PET-OMAD-S (machine-learned potential) run on Rb2HI (P4/mmm) finished: atomic volume = 42.0 Å³/atom
MACE-MPA-0 (machine-learned potential) run on Sc2Cu2Zn (Immm) finished: frequency of the lowest Γ-point optical mode (negative values denote imaginary frequencies) = 88.77 1/cm
rev-vdW-DF2 run on Zn2SbN3 (Cmc21), on the lattice of Zn2PN3 finished: theoretical VBM–CBM gap = 1.15 eV; vs lab value: Zn2SbN3 (alloy, P63mc): band gap = 1.55 eV (film, 4.25 K, near-band-edge photoluminescence)
DD-r2SCANH run on Ga3SnCN3 (Pm) finished: theoretical VBM–CBM gap = 2.04 eV
HSE06 hybrid DFT run on BaSrSc2Se6 (Cm), on the lattice of BaSrSc2Te6 finished: theoretical minimum direct band gap = 3.074 eV
DFT (PBEsol) run on Mg4MnSe2Te3 (Imm2) (remark: not the ground state) finished: hole effective mass (harmonic mean over directions) = 0.466 m₀, G_Hill = 12.25 GPa, VRH Young's modulus = 33.49 GPa, largest local spin magnetic moment μ_spin = 4.356 μ_B, Voigt-Reuss-Hill Poisson ratio ν_VRH = 0.367, longitudinal sound speed in the polycrystalline material = 3.875 km/s
r2SCAN meta-GGA run on CoAl5 (P4/mmm) finished: ρλ figure of merit for c-axis transport = 13.34 10⁻¹⁶ Ω m²
r2SCAN+rVV10 run on scheelite CaWO4 finished: theoretical VBM–CBM gap = 4.58 eV
DFT (PBEsol) run on Ti4C5 (I4/m) (remark: without LO-TO splitting) finished: ω_max(Γ) = 616 1/cm
DFT-LDA run on Zr2SiAsTe2 (P-4m2) finished: frequency of the lowest Γ-point optical mode (negative values denote imaginary frequencies) = 70.34 1/cm
r2SCAN meta-GGA run on SrPt2GaAl (I-4m2) finished: ρλ figure of merit for c-axis transport = 22.70 10⁻¹⁶ Ω m²
LDA (VWN) run on EuZn2GaSi (I4mm) finished: total magnetic moment per atom = 1.37 μ_B/atom
r2SCAN meta-GGA run on Sr6Ag3AlSn2 (C2) finished: formation energy from the elements = -0.40 eV/atom
DD-PBE0 run on Mg2Hg2S3Se (P3m1), on the lattice of Mg2Cd2S3Se finished: theoretical minimum direct band gap = 1.314 eV
DFT (PBEsol) run on TiTa2C2 (Immm), on the lattice of HfTa2C2 (remark: without LO-TO splitting) finished: ω_max(Γ) = 637 1/cm
HSE06 hybrid DFT run on Zr2NiAl (Pmm2) (remark: without LO-TO splitting) finished: ω_max(Γ) = 349 1/cm
HSE06 hybrid DFT run on ZrZnInAl (Pmmm) finished: atomic volume = 18.4 Å³/atom
HISS run on YAg5 (F-43m) finished: mean density of states in a window of roughly ±0.2 eV centred on E_F = 0.471 states/eV per atom
DFT (PBEsol) run on CdAu2Sn (Pm) (remark: without LO-TO splitting) finished: ω_max(Γ) = 145 1/cm
r2SCAN+SOC run on InGa2P3 (P63mc) finished: theoretical minimum direct band gap = 1.263 eV
OFR2 run on CaYRh2 (P4/mmm) (remark: doubtful) finished: mean density of states in a window of roughly ±0.2 eV centred on E_F = 0.422 states/eV per atom, average Fermi velocity = 6.114 10⁵ m/s
BEEF-vdW run on MoNiAl2 (Fm-3m), +2% biaxial strain in the (001) plane finished: ρλ figure of merit for basal-plane transport = 7.257 10⁻¹⁶ Ω m², ρλ figure of merit for c-axis transport = 7.365 10⁻¹⁶ Ω m², avg. in-plane stress (+ = tension) = 3.822 GPa
HSE06 hybrid DFT run on Mg3BN3 (P4/mmm) finished: theoretical minimum direct band gap = 1.563 eV, hole effective mass (harmonic mean over directions) = 0.928 m₀, G_Hill = 57.96 GPa, VRH Young's modulus = 150.7 GPa, C11 = 295.9 GPa, C12 = 19.08 GPa
DFT-LDA run on GaZn2Ge (R3m) finished: formation energy from the elements = 0.17 eV/atom
r2SCAN meta-GGA run on Sc2HfZnN (P4/mmm) finished: mass density = 6.928 g/cm³, mean distance to the closest neighbouring atom = 2.363 Å, lattice parameter a = 4.359 Å, cell length c = 4.388 Å, average distance from the Hf site to its 2 nearest neighbors = 2.194 Å
r2SCAN meta-GGA run on RuRh4Al5 (P4/m) finished: mean density of states in a window of roughly ±0.2 eV centred on E_F = 0.148 states/eV per atom
DFT-LDA run on NbOI2 (C2) (remark: doubtful) finished: formation energy from the elements = -1.65 eV/atom
DFT-LDA run on TaW2CN2 (C2), at 5 GPa finished: mean density of states in a window of roughly ±0.2 eV centred on E_F = 0.308 states/eV per atom
r2SCAN meta-GGA run on In4GaAsSb4 (Imm2) finished: lattice parameter a = 4.516 Å, unit-cell edge length b = 4.516 Å, cell length c = 31.91 Å, mass density = 5.567 g/cm³, mean distance to the closest neighbouring atom = 2.740 Å, shortest In–neighbor distance in the first coordination shell = 2.690 Å
PET-OMAD-S (machine-learned potential) run on TaTi2W2Mo (Amm2) finished: G_Hill = 53.28 GPa, VRH Young's modulus = 146.2 GPa, Voigt-Reuss-Hill Poisson ratio ν_VRH = 0.372, longitudinal sound speed in the polycrystalline material = 4.516 km/s, polycrystalline transverse sound velocity = 2.038 km/s, Debye temperature derived from elastic moduli = 271.7 K
GFN1-xTB (tight binding) run on rock-salt GaN (Fm-3m), +3% biaxial strain in the (110) plane finished: frequency of the lowest Γ-point optical mode (negative values denote imaginary frequencies) = -124.7 1/cm
r2SCAN+rVV10 run on GeClI (Pnma) (remark: without LO-TO splitting) finished: ω_max(Γ) = 298 1/cm